Simulation summary

| formula | symmetry | system | functional | result | experiment |
|---|---|---|---|---|---|
| Ag2TeS3 | Cc | - | DFT (r2SCAN) | cell volume per atom 23.7 Å³/atom | volume 22.90 Å³/atom (diffraction) |
| magnesium rhodium antimonide MgRhSb | F-43m, cubic | - | DFT (r2SCAN) | bulk modulus 107 GPa | - |
| chalcopyrite BeGeAs2 | - | - | r²SCAN+rVV10 | formation enthalpy -0.24 eV per atom | - |
| RbCaI3 | Pnma | - | diffusion Monte Carlo on cohesion (with LDA's fixed nodes, against r²SCAN) | ΔE_coh (DMC − DFT) 0.01 eV per atom | - |
| alpha-Zn2V2O7 | C2/c | (11-1) surface | DFT (r2SCAN) | surface energy 0.55 J m-2 | - |
| rocksalt cadmium selenide | - | - | hybrid DFT (HSE06) | calculated VBM–CBM gap 0.35 eV | CdSe (hexagonal (α)): band gap 1.7 eV (direct) |
| Bi3In2Se7I | Pnma | (001) surface | r²SCAN+rVV10 | ionization potential (IP) 5.82 eV | - |
| YPaC2 | R-3m | - | DFT (r2SCAN) | shear strain at peak stress 20 %; τ_ideal on (001) along [100] 13.6 GPa | - |